First-principles data

compound & space group & case & method & result & measured \\
\hline
Pb3SnTe3S & Cm & - & r2SCAN & cell parameter a 29.50 Å; cell parameter along the b axis 4.495 Å; cell parameter along the c axis 7.912 Å; calculated density 7.338 g/cm³; average nearest-neighbor distance ⟨d$_{NN}$⟩ 3.002 Å; cell angle beta (conventional cell) 94.77 deg & - \\
C1 Ge1 La1 Zn2 & No. 63 & -0.8% isotropic strain within the (001) plane & r2SCAN & cell parameter a 3.918 Å; cell parameter along the b axis 12.07 Å; cell parameter along the c axis 7.347 Å; calculated density 6.775 g/cm³; average nearest-neighbor distance ⟨d$_{NN}$⟩ 2.238 Å; smallest first-neighbour distance of carbon 1.962 Å & - \\
Cd1 Cu1 Ga1 S3 & No. 8 & - & HSE06 & cell parameter a 12.92 Å; cell parameter along the b axis 3.866 Å; cell parameter along the c axis 5.578 Å; calculated density 4.511 g/cm³; average nearest-neighbor distance ⟨d$_{NN}$⟩ 2.324 Å & - \\
N4 Nb2 V1 Zr1 & No. 10 & non-spin-polarized & r2SCAN & cell parameter a 5.353 Å; cell parameter along the b axis 3.111 Å; cell parameter along the c axis 5.403 Å; calculated density 7.522 g/cm³; average nearest-neighbor distance ⟨d$_{NN}$⟩ 2.174 Å & - \\
Sc2CuAgO4 & C2/m & at 3 GPa & r2SCAN & cell parameter a 24.29 Å; cell parameter along the b axis 3.194 Å; cell parameter along the c axis 5.516 Å; calculated density 5.173 g/cm³; average nearest-neighbor distance ⟨d$_{NN}$⟩ 1.972 Å; smallest first-neighbour distance of copper 1.852 Å & - \\
CO2 & C2/c & at 6 GPa & r2SCAN+D3(BJ) & cell parameter a 5.537 Å; cell parameter along the b axis 5.605 Å; calculated density 2.165 g/cm³; average nearest-neighbor distance ⟨d$_{NN}$⟩ 1.157 Å; smallest first-neighbour distance of carbon 1.157 Å; maximum distance from C to its first-shell neighbors 1.157 Å & CO2 (dry ice, Pa-3) at ambient pressure: density 1560 kg/m³ \\
As3 Ba5 & No. 193 & +1.5% isotropic strain within the (0001) plane & r2SCAN & cell parameter a 9.652 Å; cell parameter along the c axis 7.621 Å; calculated density 4.923 g/cm³; average nearest-neighbor distance ⟨d$_{NN}$⟩ 3.373 Å; smallest first-neighbour distance of arsenic 3.316 Å; maximum distance from As to its first-shell neighbors 3.542 Å & - \\
Co3 Rh2 & No. 69 & pressure: 5 GPa & PBEsol & cell parameter a 2.639 Å; cell parameter along the b axis 4.311 Å; cell parameter along the c axis 20.91 Å; calculated density 10.68 g/cm³; average nearest-neighbor distance ⟨d$_{NN}$⟩ 2.412 Å & - \\
Sn2Ge3Se2Te3 & C2/m & - & r2SCAN & cell parameter a 14.16 Å; cell parameter along the b axis 4.231 Å; cell parameter along the c axis 10.40 Å; calculated density 6.043 g/cm³; average nearest-neighbor distance ⟨d$_{NN}$⟩ 2.871 Å; cell angle beta (conventional cell) 118.5 deg & - \\
As2 Ga5 In3 P6 & No. 160 & - & PBEsol & cell parameter a 3.996 Å; cell parameter along the c axis 78.78 Å; calculated density 4.705 g/cm³; average nearest-neighbor distance ⟨d$_{NN}$⟩ 2.425 Å & - \\
Nb3MoRu2 & P4/mmm & +2% biaxial strain in the (001) plane & r2SCAN & cell parameter a 3.252 Å; cell parameter along the c axis 9.359 Å; calculated density 9.678 g/cm³; average nearest-neighbor distance ⟨d$_{NN}$⟩ 2.755 Å; smallest first-neighbour distance of molybdenum 2.764 Å; maximum distance from Mo to its first-shell neighbors 2.764 Å & - \\
Ba1 Hf1 P2 & No. 166 & - & r2SCAN & cell parameter a 3.965 Å; cell parameter along the c axis 21.66 Å; calculated density 6.381 g/cm³; average nearest-neighbor distance ⟨d$_{NN}$⟩ 2.809 Å & - \\
Ge2 Ni1 Pt1 & No. 6 & - & r2SCAN & cell parameter a 6.011 Å; cell parameter along the b axis 3.582 Å; cell parameter along the c axis 11.09 Å; calculated density 11.10 g/cm³; average nearest-neighbor distance ⟨d$_{NN}$⟩ 2.406 Å; cell angle beta (conventional cell) 90.03 deg & - \\
In8AlGaAs10 & Cm & -1% uniaxial strain along [010] & r2SCAN & cell parameter a 7.396 Å; cell parameter along the b axis 21.07 Å; cell parameter along the c axis 7.396 Å; calculated density 5.402 g/cm³; average nearest-neighbor distance ⟨d$_{NN}$⟩ 2.564 Å; smallest first-neighbour distance of arsenic 2.452 Å & - \\
Ga2 Hf6 Ru1 & No. 189 & pressure: 8 GPa & r2SCAN & cell parameter a 7.683 Å; cell parameter along the c axis 3.244 Å; calculated density 13.13 g/cm³; average nearest-neighbor distance ⟨d$_{NN}$⟩ 2.740 Å; average of the 6 shortest interatomic distances from the Ru site 2.597 Å & - \\
Sr2IrPtGa4 & Amm2 & +1.5% biaxial strain in the (001) plane & r2SCAN & cell parameter a 7.494 Å; cell parameter along the b axis 4.221 Å; cell parameter along the c axis 11.13 Å; calculated density 7.936 g/cm³; average nearest-neighbor distance ⟨d$_{NN}$⟩ 2.697 Å; smallest first-neighbour distance of iridium 2.567 Å & - \\
C10H6B2F4N4 & C2/m & at 6 GPa & r2SCAN+D3(BJ) & cell parameter a 10.44 Å; cell parameter along the b axis 8.867 Å; cell parameter along the c axis 4.923 Å; calculated density 2.115 g/cm³; average nearest-neighbor distance ⟨d$_{NN}$⟩ 1.215 Å; smallest first-neighbour distance of hydrogen 1.058 Å & C10H6B2F4N4 (C2/m): a = 10.974, b = 9.604, c = 5.526 Å (295 K, X-ray diffraction, on the paper's own axes) \\
CuZn7 & R-3m & - & PBEsol & cell parameter a 5.400 Å; cell parameter along the c axis 12.92 Å; calculated density 7.959 g/cm³; average nearest-neighbor distance ⟨d$_{NN}$⟩ 2.658 Å & - \\
Ag4 Al1 Cu3 & No. 139 & +1.2% uniaxial deformation along [001] & r2SCAN & cell parameter a 3.938 Å; cell parameter along the c axis 15.29 Å; calculated density 9.088 g/cm³; average nearest-neighbor distance ⟨d$_{NN}$⟩ 2.727 Å; smallest first-neighbour distance of silver 2.715 Å; maximum distance from Ag to its first-shell neighbors 2.785 Å & - \\
Ca1 Co1 Sb2 & No. 129 & pressure: 2 GPa & PBEsol & cell parameter a 4.230 Å; cell parameter along the c axis 9.653 Å; calculated density 6.585 g/cm³; average nearest-neighbor distance ⟨d$_{NN}$⟩ 2.785 Å; smallest first-neighbour distance of antimony 2.493 Å; maximum distance from Sb to its first-shell neighbors 3.255 Å & - \\
Mo2WRu4Co & C2/m & at 5 GPa & r2SCAN & cell parameter a 7.517 Å; cell parameter along the b axis 7.674 Å; cell parameter along the c axis 5.347 Å; calculated density 12.66 g/cm³; average nearest-neighbor distance ⟨d$_{NN}$⟩ 2.673 Å; smallest first-neighbour distance of ruthenium 2.673 Å & - \\
As3 Ga1 In3 P1 & No. 160 & pressure: 4 GPa & r2SCAN & cell parameter a 4.122 Å; cell parameter along the c axis 40.70 Å; calculated density 5.574 g/cm³; average nearest-neighbor distance ⟨d$_{NN}$⟩ 2.506 Å; average of the 4 shortest interatomic distances from the P site 2.479 Å & - \\
Ba1 O2 Zn1 & No. 152 & +2% uniaxial deformation along [0001] & HSE06 & cell parameter a 5.857 Å; cell parameter along the c axis 6.867 Å; calculated density 5.730 g/cm³; average nearest-neighbor distance ⟨d$_{NN}$⟩ 2.114 Å; smallest first-neighbour distance of zinc 1.937 Å; maximum distance from Zn to its first-shell neighbors 2.037 Å & unstrained Ba1 O2 Zn1 (hexagonal, distorted low-quartz type, P3121): a = 5.927 Å \\
Hf4 Ru5 Zn1 & No. 123 & pressure: 15 GPa & r2SCAN & cell parameter a 3.149 Å; cell parameter along the c axis 15.30 Å; calculated density 14.07 g/cm³; average nearest-neighbor distance ⟨d$_{NN}$⟩ 2.676 Å; smallest first-neighbour distance of zinc 2.615 Å; maximum distance from Zn to its first-shell neighbors 3.149 Å & - \\